{"compound": "MgPt5Al2", "space_group": "I4/mmm", "method": "DFT (PBEsol)", "average volume per atom [Å^3/atom]": 14.7}
{"compound": "Pd3Cd", "space_group": "P63/mmc", "method": "DFT (PBEsol)", "density of states within about 0.2 eV of the Fermi energy [states/eV per atom]": 1.029}
{"compound": "LaGd5IrSe2", "space_group": "Amm2", "method": "MACE-MPA-0 (machine-learned potential)", "remark": "without LO-TO splitting", "maximum zone-center phonon frequency (no LO-TO splitting) [cm^-1]": 139}
{"compound": "CrWFe10", "space_group": "Cm", "method": "HSE06 hybrid DFT", "calculated band gap [eV]": 0.00}
{"compound": "HfTiV2Se2Te6", "space_group": "P1", "method": "PET-OMat-S (machine-learned potential)", "remark": "doubtful: it includes the strain energy of another functional's geometry", "formation energy [eV per atom]": -0.62}
{"compound": "TiVInC", "space_group": "P63mc", "method": "HSE06 hybrid DFT", "formation energy [eV per atom]": -0.64}
{"compound": "KH2PO3S", "space_group": "Cm", "system": "+2% (001) biaxial strain", "method": "vdW-DF", "calculated direct band gap [eV]": 4.443}
{"compound": "TaW4MoN6", "space_group": "P3m1", "method": "PET-MAD-S 1.6 (machine-learned potential)", "bulk modulus B0 [GPa]": 281}
{"compound": "ZnY2SiN4", "space_group": "I-42m", "method": "r2SCAN meta-GGA", "conduction-band effective mass [m₀]": 0.28}
{"compound": "NaCaLuH6", "space_group": "P-6", "system": "+1.6% biaxial strain in the (11-20) plane", "method": "MN15", "calculated band gap [eV]": 5.87}
{"compound": "plattnerite (plumbic oxide)", "system": "strained +1.5% in shear between [001] and [110]", "method": "SevenNet-0 (machine-learned potential)", "strain energy [meV atom⁻¹]": 0.404, "shear stress component [GPa]": 0.586}
{"compound": "β-indium(II) selenide", "space_group": "P63/mmc", "system": "strained +3.6% in shear between [1-100] and [11-20]", "method": "B3PW91", "calculated direct band gap [eV]": 1.570, "experiment": "unstrained InSe (P63/mmc): band gap 1.27 eV (300 K, optical absorption)"}
{"compound": "LaYSbBi", "space_group": "R3m", "method": "HSE06 hybrid DFT", "lowest q = 0 optical phonon frequency ν_opt (minus sign if imaginary) [cm^-1]": 92.93}
{"compound": "C14H14N4O4", "space_group": "P-1", "method": "HSE06+D3(BJ)", "calculated direct band gap [eV]": 3.219}
{"compound": "NbAg2", "space_group": "P6/mmm", "method": "BLYP", "C13 [GPa]": 48.05, "C44 [GPa]": 24.52, "Hill-averaged Poisson ratio": 0.324, "polycrystalline longitudinal sound velocity [km/s]": 4.380, "polycrystalline transverse sound velocity [km/s]": 2.233, "Debye temperature (elastic) [K]": 282.2}
{"compound": "SrCdGe2As4", "space_group": "P1", "method": "r2SCAN meta-GGA", "formation energy [eV per atom]": -0.36}
{"compound": "In5GaSe6", "space_group": "Cm", "system": "-1% biaxial strain in the (001) plane", "method": "r2SCAN+D3(BJ)", "calculated band gap [eV]": 1.05}
{"compound": "HfNi2Ru4Zn", "space_group": "Amm2", "method": "r2SCAN+rVV10", "average volume per atom [Å^3/atom]": 13.5}
{"compound": "Ti2Pt2InSb", "space_group": "I-42d", "method": "HSE06 hybrid DFT", "average volume per atom [Å^3/atom]": 19.5}
{"compound": "ScCa2TaO6", "space_group": "Fm-3m", "method": "BEEF-vdW", "lowest q = 0 optical phonon frequency ν_opt (minus sign if imaginary) [cm^-1]": -216.0}
{"compound": "Ti2FeCo", "space_group": "P4/mmm", "system": "same cell size and shape as Ti2FeIr", "method": "vdW-DF2", "net magnetization [μ_B/atom]": 0.23}
{"compound": "Sn3S3Se2Te", "space_group": "P3m1", "system": "+0.8% (0001) biaxial strain", "method": "BEEF-vdW", "remark": "doubtful: the average over energy may be far from the value at the Fermi level itself, and can even change the other way", "density of states within about 0.2 eV of the Fermi energy [states/eV per atom]": 0.152}
{"compound": "Cd4GeSTe4", "space_group": "I4mm", "method": "r2SCAN meta-GGA", "formation energy [eV per atom]": -0.38}
{"compound": "FeAl5", "space_group": "P-62m", "system": "NSP calculation", "method": "r2SCAN meta-GGA", "average volume per atom [Å^3/atom]": 14.0}